Simulation summary

vdW-DF2 gives Si2STe2Se (space group Cm) a formation energy of -0.23 eV/atom.

rigid-ion Morse (force field) gives alpha-PbO2-type SnO2 (space group Pbcn) (+1.6% biaxial strain in the (001) plane) a volume of 12.1 Å³/atom. When unstrained SnO2 (P42/mnm) is measured, the volume is 11.92 Å³/atom (diffraction).

WC predicts that NiAs-type scandium monotelluride (remark: doubtful) has a mean Fermi velocity of 2.855 10⁵ m/s.

GAM gives ZrTi3B4 (zirconium titanium boride) (space group Pmm2) a calculated band gap of 0.00 eV.

DFT-r2SCAN predicts that FrLi3S2 (francium lithium sulfide) (space group P-3m1) ((10-10) in-plane biaxial strain of +2%) (remark: without LO-TO splitting) has a highest zone-center phonon of 663 cm-1.

GAM predicts that tetragonal silver indium disulfide ((001) in-plane biaxial strain of -3%) has an energy relative to the unstrained cell of 6.926 meV/atom and a mean in-plane stress, positive in tension of -1.370 GPa.

DFT-r2SCAN gives LiCo2Ge (lithium cobalt germanide) (space group Fm-3m) a volume of 10.6 Å³/atom. In experiments on it, the volume is 11.41 Å³/atom (diffraction).

DFT-PBEsol gives the Ta-Nb-Cu-Al compound TaNbCu3Al3 (space group P4mm) ((001) in-plane biaxial strain of +1.5%) a density of states within about 0.2 eV of the Fermi level of 0.529 states/eV per atom, an energy relative to the unstrained cell of 4.047 meV/atom and a mean in-plane stress, positive in tension of 2.925 GPa.

PBEsol+DMFT predicts that Y2CoRu3P4 (space group C222) (+2% biaxial strain in the (001) plane, other dimensions held) has a largest lasting moment of a d shell in the paramagnet of 0.396 μB, a largest instantaneous moment of a d shell of 1.451 μB and a mass enhancement of the quasiparticles of 1.392.

DFT-PBEsol predicts that the Ti-Au-Ag-Al compound Ti2AuAgAl2 (space group P-6m2) has a bulk modulus of 133 GPa.

DFT-r2SCAN predicts that L12 Fe3Pt (space group Pm-3m) ((110) biaxial strain, ε∥ = +2.4%, ε⊥ = 0) has a magnetic moment of 2.38 μB/atom. In experiments on unstrained Fe3Pt (Cu3Au type, Pm-3m), the saturation moment per atom is 2.24 μB (0 K, ordered state).

DFT-HSE06 gives Hf2CoN (hafnium cobalt nitride) (space group Cmcm) a volume of 13.7 Å³/atom.

DFT-PBEsol gives Sr2ScSbO6 (space group Fm-3m) a shear modulus (Hill average) of 97.44 GPa, a Young's modulus (Hill average) of 241.9 GPa, an elastic constant C11 of 308.4 GPa, an elastic constant C12 of 79.65 GPa, an elastic constant C44 of 87.54 GPa and a highest zone-centre vibration of the computed cell of 809.0 cm⁻¹.

rSCAN predicts that hexagonal vanadium diboride (uniaxial strain ε = -1.5% along [0001]) has a density of states within about 0.2 eV of the Fermi level of 0.375 states/eV per atom and a mean Fermi velocity of 5.282 10⁵ m/s.

MACE-MPA-0 (machine-learned potential) predicts that MnGaGe (manganese gallium germanide) (space group P4/nmm) (uniaxial strain ε = -2.4% along [100]) (remark: without LO-TO splitting) has a highest zone-center phonon of 215 cm-1.

DFT-PBEsol predicts that TaWMo2C4 (tantalum tungsten molybdenum carbide) (space group P3m1) has an elastic constant C33 of 885.4 GPa, an elastic constant C44 of 234.8 GPa, a Poisson's ratio (Hill average) of 0.242, a longitudinal speed of sound in a polycrystal of 7.449 km/s, a transverse speed of sound in a polycrystal of 4.345 km/s and an elastic Debye temperature of 656.1 K.

SevenNet-l3i5+D3(BJ) (machine-learned potential) gives anhydrous copper nitroprusside (FeCuC5N6O) ((001) biaxial strain, ε∥ = +2.4%, ε⊥ = 0) a lowest optical phonon at the zone centre (negative if imaginary) of -62.49 cm⁻¹.

DFT-r2SCAN predicts that the Sc-Zn compound ScZn5 (space group F-43m) has a density of states within about 0.2 eV of the Fermi level of 0.397 states/eV per atom.

Hartree-Fock gives CaZrF6 (space group R-3) (on the lattice of CaTiF6) a calculated band gap of 19.14 eV.

PET-OMat-S (machine-learned potential) predicts that Rb3TlCl4 (rubidium thallium chloride) (space group I4/mmm) has a shear modulus (Hill average) of 7.70 GPa, a Young's modulus (Hill average) of 19.75 GPa, an elastic constant C11 of 33.19 GPa, an elastic constant C12 of 6.06 GPa, an elastic constant C13 of 6.15 GPa and an elastic constant C33 of 33.46 GPa.

DFT-PBEsol gives HfTi2C3 (hafnium titanium carbide) (space group P-3m1) (pressurized to 5 GPa) a density of states within about 0.4 eV of the Fermi level of 0.136 states/eV per atom.

PET-OMAD-S (machine-learned potential) gives SrBi2O6 (strontium bismuth oxide) (space group P-31m) a bulk modulus of 77 GPa.

PET-MAD-S 1.6 (machine-learned potential) gives Ga3AlPBiAs2 (space group Pm) a formation energy of -0.34 eV/atom.

DFT-PBEsol gives Mg2ScTi3C2Sn2 (space group Fmmm) a volume of 15.9 Å³/atom.